{"formula": "α-tellurium dioxide", "sg": "P4_12_12, tetragonal", "measured": "linear thermal expansion coefficient 15 10⁻⁶/K (tetragonal, single crystal, along a)", "xc": "r²SCAN", "mean α_L (100 K) [×10⁻⁶ K⁻¹]": 9.9, "mean α_L (200 K) [×10⁻⁶ K⁻¹]": 14.0, "mean α_L (300 K) [×10⁻⁶ K⁻¹]": 15.4, "mean α_L (400 K) [×10⁻⁶ K⁻¹]": 15.9, "mean α_L (500 K) [×10⁻⁶ K⁻¹]": 16.2, "mean α_L (700 K) [×10⁻⁶ K⁻¹]": 16.4}
{"formula": "rhombohedral Y6WO12", "sg": "R-3, rhombohedral", "xc": "r²SCAN", "mean α_L (1000 K) [×10⁻⁶ K⁻¹]": 9.7, "mean α_L (1300 K) [×10⁻⁶ K⁻¹]": 9.8}
{"formula": "Lu2Sn2O7", "sg": "Fd-3m", "measured": "linear thermal expansion coefficient 8.97 10⁻⁶/K (powder, 298 to 1273 K, high-temperature X-ray diffraction)", "xc": "r²SCAN", "mean α_L (100 K) [×10⁻⁶ K⁻¹]": 5.4, "mean α_L (200 K) [×10⁻⁶ K⁻¹]": 7.9, "mean α_L (300 K) [×10⁻⁶ K⁻¹]": 9.2, "mean α_L (400 K) [×10⁻⁶ K⁻¹]": 9.8, "mean α_L (500 K) [×10⁻⁶ K⁻¹]": 10.2, "mean α_L (700 K) [×10⁻⁶ K⁻¹]": 10.6}
{"formula": "cubic Zn4Te3Se", "sg": "P-43m, cubic", "xc": "r2SCAN+rVV10", "mean α_L (100 K) [×10⁻⁶ K⁻¹]": 4.9, "mean α_L (200 K) [×10⁻⁶ K⁻¹]": 7.6, "mean α_L (300 K) [×10⁻⁶ K⁻¹]": 8.3, "mean α_L (400 K) [×10⁻⁶ K⁻¹]": 8.5, "mean α_L (500 K) [×10⁻⁶ K⁻¹]": 8.7, "mean α_L (700 K) [×10⁻⁶ K⁻¹]": 8.8}
{"formula": "tetragonal Mg3ZnO4", "sg": "P4/mmm, tetragonal", "xc": "r²SCAN", "mean α_L (100 K) [×10⁻⁶ K⁻¹]": 3.3, "mean α_L (200 K) [×10⁻⁶ K⁻¹]": 8.7, "mean α_L (300 K) [×10⁻⁶ K⁻¹]": 11.2, "mean α_L (400 K) [×10⁻⁶ K⁻¹]": 12.4, "mean α_L (500 K) [×10⁻⁶ K⁻¹]": 13.1, "mean α_L (700 K) [×10⁻⁶ K⁻¹]": 13.6}
{"formula": "trigonal BaRu2O6", "sg": "P-31m, trigonal", "xc": "r²SCAN", "mean α_L (1000 K) [×10⁻⁶ K⁻¹]": 5.6, "mean α_L (1300 K) [×10⁻⁶ K⁻¹]": 5.6}
{"formula": "trigonal GeSiO4", "sg": "P3_121, trigonal", "xc": "r²SCAN", "mean α_L (1300 K) [×10⁻⁶ K⁻¹]": 10.2}
{"formula": "thiospinel CoRh2S4", "xc": "r²SCAN", "mean α_L (1000 K) [×10⁻⁶ K⁻¹]": 6.6, "mean α_L (1300 K) [×10⁻⁶ K⁻¹]": 6.7}
{"formula": "rhombohedral Ga3AlO6", "sg": "R-3, rhombohedral", "xc": "r²SCAN", "mean α_L (200 K) [×10⁻⁶ K⁻¹]": 4.8, "mean α_L (300 K) [×10⁻⁶ K⁻¹]": 6.6, "mean α_L (400 K) [×10⁻⁶ K⁻¹]": 7.6, "mean α_L (500 K) [×10⁻⁶ K⁻¹]": 8.1, "mean α_L (700 K) [×10⁻⁶ K⁻¹]": 8.6, "mean α_L (1000 K) [×10⁻⁶ K⁻¹]": 8.9}
{"formula": "Al (aluminum)", "measured": "linear thermal expansion coefficient 23.5 10⁻⁶/K (fcc, 273 to 373 K)", "xc": "r²SCAN", "mean α_L (100 K) [×10⁻⁶ K⁻¹]": 8.6, "mean α_L (200 K) [×10⁻⁶ K⁻¹]": 15.0, "mean α_L (300 K) [×10⁻⁶ K⁻¹]": 17.0, "mean α_L (400 K) [×10⁻⁶ K⁻¹]": 17.9, "mean α_L (500 K) [×10⁻⁶ K⁻¹]": 18.3, "mean α_L (700 K) [×10⁻⁶ K⁻¹]": 18.8}
{"formula": "trigonal ZnS (zinc sulphide)", "sg": "P3m1, trigonal", "xc": "r²SCAN", "mean α_L (1300 K) [×10⁻⁶ K⁻¹]": 8.6}
{"formula": "Sc3MgN", "sg": "Pm-3m", "xc": "r²SCAN", "mean α_L (100 K) [×10⁻⁶ K⁻¹]": 3.4, "mean α_L (200 K) [×10⁻⁶ K⁻¹]": 7.1, "mean α_L (300 K) [×10⁻⁶ K⁻¹]": 8.5, "mean α_L (400 K) [×10⁻⁶ K⁻¹]": 9.0, "mean α_L (500 K) [×10⁻⁶ K⁻¹]": 9.3, "mean α_L (700 K) [×10⁻⁶ K⁻¹]": 9.5}